nickel sulphide (Fm-3m) was studied in DFT (PBE), where its DOS near E_F (about ±0.4 eV) equals 0.680 states/eV per atom and its maximum site-projected spin moment equals 0.333 Bohr magnetons. When NiS (P63/mmc) is measured, the ordered moment is 1.66 μB (for Ni, 4.2 K, neutron powder diffraction). Within SevenNet-0 (machine-learned potential), InSc2BiN4 (P4/mmm) is found to have a mean atomic volume of 13.3 Å^3/atom. AgCo (P-6m2) (-1% biaxial strain in the (11-20) plane) was studied in EAM (force field), where its mean atomic volume equals 14.1 Å^3/atom. stannite CdCu2SiTe4 (I-42m) (at 8 GPa) was studied in r2SCAN meta-GGA, where its minimum optical phonon frequency ω_min at the Γ point (imaginary modes negative) equals 27.36 cm^-1. magnesium germanium nitride (P3m1) was studied in DFT (PBE), where its mean atomic volume equals 12.3 Å^3/atom. Within r2SCAN meta-GGA, Sr2AlNbO6 (P4/mmm) (+1.5% uniaxial strain along [100], other dimensions held) is found to have a strain energy of 2.678 meV/atom and a uniaxial stress σ (positive in tension) of 5.043 GPa. Within optB88-vdW, FeCo4Ni (P3m1) (+1% biaxial strain in the (0001) plane, other dimensions held) is found to have a total magnetic moment per atom of 1.59 μB per atom. ordered In0.5Al0.5N (Pna21) (+2% uniaxial strain along [010], other dimensions held) was studied in DFT (PBE), where its electron band mass equals 0.17 m_0. SnPbNSb (P3m1) was studied in PET-OMat-S (machine-learned potential) (remark: without LO-TO splitting), where its highest Γ-point phonon frequency equals 431 cm^-1. Within r2SCAN meta-GGA, NiCo2Fe (P4/mmm) (on the lattice of FePt2Ni) is found to have a total magnetic moment per atom of 1.95 μB per atom. Ni2Pt2Co2RuMn (P4/mmm) (-3.6% biaxial strain in the (001) plane) was studied in DFT (PBEsol), where its total magnetic moment per atom equals 1.04 μB per atom. Mo2WNbSe8 (Pmm2) (+3% biaxial strain in the (010) plane) was studied in DFT (PBEsol), where its calculated E_gap equals 0.00 eV.